Calculated properties

Compound, Space group, System, experiment, Theory, Remark, Result
arsenopyrite (iron arsenide sulfide), -, -, band gap = 0.78 eV, HSE06, -, calculated minimum vertical band gap 1.709 eV
AlBN₂, P3m1, -, -, PBE+D2, -, mh* (harmonic average over directions) 0.946 m_0
Ti₄Co₇Ge₃Si₃, R3m, -, -, vdW-DF-cx, -, calculated band-gap energy 0.0 eV
As₂Sb₂Se₃Te₃, Cm, -, -, PBE+D3(BJ), -, average As-site bond length (6 nearest neighbors) 2.866 Å
CsTlPb₂F₆, R3, biaxially strained by +1% in the (0001) plane, -, PBE, -, total energy per atom referenced to zero strain 0.436 meV/atom; half-trace of the in-plane stress tensor (compression negative) 0.442 GPa
Al2NP, P3m1, -, -, PET-OMAD-S (machine-learned potential), -, Voigt–Reuss–Hill shear modulus 46.00 GPa; isotropic Young's modulus in the Voigt–Reuss–Hill (VRH) scheme 121.0 GPa; single-crystal elastic constant C11 162.2 GPa; single-crystal elastic constant C12 74.68 GPa; single-crystal elastic constant C13 65.97 GPa; single-crystal elastic constant C33 264.6 GPa
3R-molybdenum(IV) selenide, R3m, biaxially strained by +1.5% in the (0001) plane, "unstrained MoSe2 (2H, P63/mmc): smallest direct gap = 1.69 eV (single crystal, 77 K, A exciton series limit, E perpendicular to c, exciton absorption series)", rev-vdW-DF2, -, calculated minimum vertical band gap 1.300 eV
MoReS4, -, "sheet, +1.6% biaxial strain in its plane", -, PBE, "doubtful: the average over energy may be far from the value at the Fermi level itself, and can even change the other way", "near-Fermi-level density of states (DOS, window half-width ≈ 0.2 eV) 0.589 states/eV per atom"
CoPd, Pm, -, "Pd0.5Co0.5 (alloy): band gap = 0 eV (metallic, no gap)", PBE, -, calculated band-gap energy 0.0 eV
TaTi₂NbSi₈, Amm2, -, -, PET-OMAD-S (machine-learned potential), -, cell volume per atom 14 Å³ per atom
WReS₄, P-6m2, -, -, r2SCAN, -, "near-Fermi-level density of states (DOS, window half-width ≈ 0.2 eV) 0.381 states/eV per atom; spin polarization P close to the Fermi level 69.83 %; highest spin magnetic moment among all atomic sites 0.787 Bohr magnetons"
GeSi₃, R3m, +2.4% [0001] uniaxial strain, -, PBEsol, -, cell volume per atom 21 Å³ per atom
Co2AgCu3, Pm, -, -, PBEsol, -, "near-Fermi-level density of states (DOS, window half-width ≈ 0.2 eV) 0.814 states/eV per atom; spin polarization P close to the Fermi level -58.68 %; highest spin magnetic moment among all atomic sites 1.606 Bohr magnetons"
IrCuAl₂, P4/mmm, at 2 gigapascals, -, LAK, -, calculated band-gap energy 0.0 eV
C15 ZrFe₂, Fd-3m, -, "ordered moment = 2.11 μB (single crystal, for Fe, 4.2 K, polarized and unpolarized neutron diffraction)", r2SCAN+rVV10, -, "near-Fermi-level density of states (DOS, window half-width ≈ 0.2 eV) 0.535 states/eV per atom; spin polarization P close to the Fermi level 0.69 %; highest spin magnetic moment among all atomic sites 2.274 Bohr magnetons"
MnPTe₃, -, "ultrathin sheet, biaxial in-plane strain ε = +3%", -, PBEsol, -, workfunction 4.5 eV